Computed values

crystal	case	functional	volume [Å³/atom]	experiment
CaC2-type strontium carbide	uniaxial [110] strain of +1%	CHGNet 0.3.0 (machine-learned potential)	19.4	unstrained SrC2 (I4/mmm): volume 19.09 Å³/atom (diffraction)
rock salt strontium sulfide	uniaxial [111] strain of +1.2%	PET-MAD-S 1.6+D3(BJ) (machine-learned potential)	27.3	unstrained SrS (Fm-3m): volume 27.26 Å³/atom (diffraction)